Computed values

TASK run on Co2CuSn2 in No. 51 finished: D(E) averaged from about 0.2 eV below to about 0.2 eV above E_F = 0.588 states/eV per atom, spin polarisation near the Fermi level = -41.66 %, highest spin moment of any atom = 1.033 Bohr magnetons
PBEsol+SOC run on NiPt in No. 51 finished: D(E) averaged from about 0.2 eV below to about 0.2 eV above E_F = 1.690 states/eV per atom, highest spin moment of any atom = 0.647 Bohr magnetons, highest atom-resolved orbital moment m_L in absolute value = 0.089 Bohr magnetons; vs measured: Ni0.5Pt0.5 (alloy, Fm-3m): ordered moment = 0.28 μB (for Ni, magnetic diffuse neutron scattering)